Simulation summary

MgCd2Zn2CoO6 (Cm) | PET-OMat-S (machine-learned potential) | GH 30.50 GPa | isotropic Young's modulus in the Voigt–Reuss–Hill (VRH) scheme 83.78 GPa | highest zone-center phonon frequency of the computed cell 542.5 cm-1 | MgCd2Zn3O6–MgCd2Co3O6 mixing energy (Cm endmembers as reference) -0.448 meV per atom
TiWTaC3 (P3m1), (11-20) facet, slab thickness = 7.7 Å | PBEsol | γ_surf 3.45 J/m2
SnGe3 (P3m1) | PBE | lattice parameter along the a axis 4.219 angstrom | lattice parameter c 6.972 angstrom | ρ_calc 5.199 g/cc | ⟨dNN⟩ 2.551 angstrom | closest contact distance among atoms other than hydrogen 2.509 angstrom
CsKSiF6 (F-43m), (110) facet, slab thickness = 6.1 Å | LDA | CBM depth below vacuum 0.83 eV
hcp cobalt (P63/mmc), (0001) facet, slab thickness = 17.8 Å | PBEsol | γ_surf 2.52 J/m2; vs experiment: Co (β (HCP), P63/mmc): mean surface energy = 2.1 J/m²
AgInS2 (Pna21) | PBEsol | formation energy -0.44 eV per atom
2H-gallium arsenide | CHGNet 0.3.0 (machine-learned potential) | V/N 24.1 Å^3/atom; vs experiment: GaAs (F-43m): volume = 22.59 Å³/atom (diffraction)
Zr2Fe (I4/mcm), neutral Fe vacancy, 24-atom cell, Fe-rich | SevenNet-0 (machine-learned potential) | formation enthalpy 1.29 eV
MnP-type ruthenium monophosphide, (100) facet, slab thickness = 11.0 Å | r2SCAN | electron work function 4.99 eV
ZnCd3Te2Se2 (Cmm2) | HSE06 | theoretical energy gap 1.58 eV
Ga4Al3BN4As4 (P3m1), Se_As (next to 3 Al and 1 Ga), 1 in every 8 substituted | PBEsol | electronic DOS in a window of about ±0.4 eV centered on the Fermi energy 0.109 states/eV per atom
SnWS3Se (P3m1), As_Se, -1% biaxial strain in the (0001) plane, 1/4 doping | PBE+D3(BJ) | theoretical highest occupied to lowest unoccupied eigenvalue gap 0.000 eV